Computed values

Compound & Symmetry & System & measured & Method & Remark & Result \\
\hline
BiGeS4 & P-1 & - & - & r2SCAN+rVV10 & - & volumetric mass density 4.14 g/cc; energy relative to competing phases 72 meV per atom; cohesive energy (E$_{coh}$) 3.47 eV per atom \\
CuFe2Cl6 & Cc & - & - & r2SCAN+U+rVV10 & - & net magnetic moment μ 0.00 μB/atom \\
BiPd$_6$Se$_2$ & I4mm & - & - & DFT (r2SCAN) & - & net magnetic moment μ 0.00 μB/atom \\
magnesium dimolybdate (MgMo$_2$O$_7$) & C2 & - & - & derived from AFQMC on cohesion (with the RPA's size correction) & - & electron correlation contribution to the cohesive energy 3.01 eV per atom \\
LiNbO3-type FeInO$_3$ & R3c & transition: Néel & - & HSE06 fit to orders, Monte Carlo & - & Néel temperature from HSE06 energy mapping 404 K \\
F$_2$NReSeY & P-1 & - & - & r2SCAN+rVV10 & - & volumetric mass density 6.88 g/cc; energy relative to competing phases 97 meV per atom; cohesive energy (E$_{coh}$) 5.92 eV per atom \\
InPt$_2$Zn & I4/mmm & - & - & r2SCAN+rVV10 & - & shear modulus G 55 GPa; elastic modulus 150 GPa \\
BaRu2O5 & Cmmm & - & - & DFT (r2SCAN) & - & net magnetic moment μ 0.00 μB/atom \\
germanium disulphide (GeS$_2$) & I-42d & - & GeS2 (amorphous): optical gap 3.07 eV (298 K, Tauc gap) & hybrid DFT (HSE06) & - & calculated energy gap 3.77 eV \\
Ni2Pt7 & P-31m & - & - & DFT (r2SCAN) & - & atomic volume 14.6 Å3/atom \\
Au$_2$InSc & Fm-3m & - & - & DFT (r2SCAN) & - & volumetric mass density 12.02 g/cc; energy relative to competing phases 17 meV per atom; cohesive energy (E$_{coh}$) 4.00 eV per atom; DOS at E$_F$ 0.43 per eV per atom \\
Ag$_4$Ba$_2$O$_3$ & Cmcm & no spin & - & DFT (r2SCAN) & - & ΔE$_f$ -1.34 eV per atom \\
V8Mn5Al3 & R3m & - & - & DFT (r2SCAN) & - & ΔE$_f$ -0.23 eV per atom \\
AlMn$_2$Zn & Fm-3m & - & - & DFT (r2SCAN) & - & maximum local moment m$_{max}$ 3.53 Bohr magnetons; saturation magnetic polarisation J$_s$ 1.43 T; absolute value of the spin polarization at E$_F$ 39 %; energy of the lowest non-ferromagnetic order relative to the ferromagnetic state 11.8 meV per magnetic atom \\
Ba$_4$Fe$_2$Mn$_2$O$_{21}$Sm$_4$Zn$_4$ & P-4m2 & - & - & r2SCANh & - & ΔE$_f$ -2.63 eV per atom \\
Al$_2$Ca$_3$Co$_5$Si$_5$ & Imm2 & - & - & DFT (r2SCAN) & - & ΔE$_f$ -0.38 eV per atom \\
silver orthovanadate (Ag$_3$VO$_4$) & P2$_1$2$_1$2$_1$ & - & Ag3VO4 (C2/c): volume 14.58 Å³/atom (100 K, diffraction) & HSEsol & - & atomic volume 14.3 Å3/atom \\
MnS$_4$ScY (110) surface & Imma & - & - & DFT (r2SCAN) & may be polar & surface energy γ 0.75 J/m^2 \\
HLi$_3$O$_5$W (10-10) surface & P6$_3$mc & - & - & DFT (r2SCAN) & - & surface energy γ 0.34 J/m^2 \\
CuF$_7$Ni & P-1 & - & - & DFT (r2SCAN) & - & atomic volume 12.9 Å3/atom \\
AgF$_{14}$Fe$_4$ & Pnnm & - & - & r2SCAN+U & - & atomic volume 12.3 Å3/atom \\
CrGd$_2$NiSi$_4$ & Pmmn & - & - & DFT (r2SCAN) & - & net magnetic moment μ 0.00 μB/atom \\
F$_6$HgSSi & P-1 & no spin & - & DFT (r2SCAN) & - & volumetric mass density 5.04 g/cc; cohesive energy (E$_{coh}$) 3.84 eV per atom \\
BSe & R-3m & (0001) surface & - & r2SCAN+rVV10 & - & surface energy γ 0.15 J/m^2 \\